Sr2Se3 in P-1
functional: rMS-RPBEl
mean electron mass: 0.36 m_e

CrMnTiO6 in P312, shear strain of +2.4% between the [0001] and [1-100] directions
functional: SevenNet-l3i5 (machine-learned potential)
remark: not the ground state; doubtful: the cells may differ in a second way, such as a distortion that only some of them made, so their differences needn't come from the stated change
energy relative to the unstrained cell: 0.950 meV/atom
shear stress: 1.695 GPa

FePd2Ni in P4/mmm, (001) plane strained biaxially by +2%, remaining dimensions unchanged
functional: HSE03
net moment: 1.31 μB/atom

Mn2Cd2SSe3 in P1
functional: AK13
net moment: 0.00 μB/atom

BaSiO3 in R-3m
functional: SCAN
hole mass (harmonic mean over directions): 1.909 m_e

ZrTe5 in Cmcm
functional: revPBE0
calculated band gap: 0.53 eV
measured: band gap = 0.01 eV (orthorhombic Cmcm, single crystal, 2 K, magneto-optical transmission)

Ir8Fe in I4/mmm
functional: PBEsol
transverse speed of sound in a polycrystal: 3.255 km/s
elastic Debye temperature: 448.6 K

MnF2 in P4/nbm
functional: LDA
net moment: 0.00 μB/atom

La3Y3PSb5 in P1
functional: r2SCAN
volume: 31.3 Å³/atom

Hf4TiW in Amm2
functional: N12
density of states within about 0.2 eV of the Fermi level: 1.400 states/eV per atom

W2P3 in C2/m
functional: r2SCAN
volume: 15.6 Å³/atom

Al2Rh3Ni2Nb in P3m1
functional: PET-OMat-S (machine-learned potential)
lowest optical phonon at the zone centre (negative if imaginary): 96.18 cm⁻¹